DFT results

| crystal | symmetry | system | experimental value | functional | remark | result |
|---|---|---|---|---|---|---|
| Li2CdZnF6 | R3 | -1.5% biaxial strain in the (11-20) plane, other dimensions held | - | DFT (PBEsol) | doubtful | hole effective mass (harmonic mean over directions) 3.567 m₀ |
| WSiAs | P4/nmm | - | - | DFT (PBE) | - | formation energy -0.07 eV atom⁻¹ |
| zinc-blende gallium monophosphide | - | +2% biaxial strain in the (110) plane | unstrained GaP (F-43m): highest zone-centre phonon = 364.8 cm⁻¹ (far-infrared ellipsometry) | PET-OMAD-S (machine-learned potential) | without LO-TO splitting | highest phonon wavenumber at q = 0 (without LO–TO splitting) 339 cm⁻¹ |
| rutile magnesium difluoride | P42/mnm | - | band gap = 12.2 eV | GW (G₀W₀@PBE) | - | calculated E_g (direct) 11.12 eV |